We ran r²SCAN on COs2SiTh (Cmcm) and found that its volume per atom is 15.9 Å³ per atom.
We ran r²SCAN on langbeinite-type Cs2Mg2O12W3 and found that its volume per atom is 17.1 Å³ per atom. Measurements on it find a volume of 16.94 Å³/atom (296 K, diffraction).
When ordered Cd0.6Zn0.4S (C2) is calculated with r2SCAN+rVV10, the volume per atom is 22.6 Å³ per atom.
We ran GGA-PBE on cesium thorium protactinium arsenide (CsTh2Pa2As5) (R-3m) and found that its volume per atom is 29.2 Å³ per atom.
We ran HSE06+D3 on P2PbS6Sn (P21) and found that its volume per atom is 21.9 Å³ per atom.
When K8O10P2 (C2/m) is calculated with r²SCAN, the volume per atom is 17.5 Å³ per atom.
When Ba3Ta2O8 (R-3m) is calculated with r²SCAN, the volume per atom is 17.5 Å³ per atom.
We ran r²SCAN on Cu2Al3 intermetallic (P-3m1) and found that its volume per atom is 14.5 Å³ per atom.